Calculated properties

formula & space group & case & method & average volume per atom [A^3/atom] & observed \\
\hline
In2Ga3PAs4 & R3m & - & r2SCAN & 24.5 & - \\
ZrNbN2 & P-6m2 & - & MACE-MPA-0 (machine-learned potential) & 11.4 & - \\
GeSi5C6 & P3m1 & - & CHGNet 0.3.0 (machine-learned potential) & 10.8 & - \\
YSc2Al3N6 & C2/m & (001)-plane biaxial strain: +1% & PET-OMAD-S (machine-learned potential) & 10.6 & - \\
MgZnO2 & Cmmm & - & MACE-MPA-0 (machine-learned potential) & 12.8 & - \\
InGa2AlSb4 & R3m & (11-20)-plane biaxial strain: +1% & PET-OMAD-S (machine-learned potential) & 30.6 & - \\
LiH2N & P-421m & - & vdW-DF-C09 & 7.1 & LiH2N (I-4): volume = 8.15 Å³/atom (diffraction) \\
Pb2BiTaO6 & P4/mmm & - & RPBE & 16.4 & - \\
HfTaReZn & F-43m & - & PBEsol & 16.5 & - \\
TiTa & P3m1 & under an applied pressure of 6 GPa & EAM (force field) & 16.9 & - \\
cubic GeTe & - & - & PW91 & 27.3 & volume = 26.81 Å³/atom (diffraction) \\
NiAgAl2 & R-3m & - & PBEsol & 14.2 & - \\
NaSbO2 & R-3m & under an applied pressure of 4.5 GPa & PBE & 13.9 & - \\
TiSiO4 & I4_1md & - & SevenNet-0+D3(BJ) (machine-learned potential) & 9.1 & - \\
PdNi & R-3m & (0001)-plane biaxial strain: +1.5% & MEAM (force field) & 13.4 & - \\
wurtzite CdTe & P63mc & -1.5% uniaxial strain along [0001] & PBE+D3(BJ) & 34.7 & unstrained CdTe (F-43m): volume = 34.01 Å³/atom (diffraction) \\
SiSn & Imm2 & (001)-plane biaxial strain: -1.2% & PW91 & 27.9 & - \\
Ta5N6 & P63/mcm & - & MACE-MPA-0 (machine-learned potential) & 11.2 & volume = 10.92 Å³/atom (diffraction) \\
WReSeTe3 & Pm & - & optB88-vdW & 25.7 & - \\
In2PAs & P-4m2 & uniaxially strained by +3% along [100] & PBE+D3 & 28.1 & - \\
Zr2TiSnS8 & C2/m & +2.4% biaxial strain in the (100) plane & PET-MAD-S 1.6 (machine-learned potential) & 23.5 & - \\
B1 NbC & - & (001)-plane biaxial strain: +2.4% & PET-MAD-S 1.6 (machine-learned potential) & 11.8 & unstrained NbC (Fm-3m): volume = 11.16 Å³/atom (diffraction) \\
Mg3Au & P6_3/mmc & - & PET-MAD-S 1.6 (machine-learned potential) & 19.9 & volume = 19.72 Å³/atom (diffraction) \\
TiF2Cl2 & Cmmm & (010)-plane biaxial strain: +0.5% & r²SCAN+D3(BJ) & 22.7 & - \\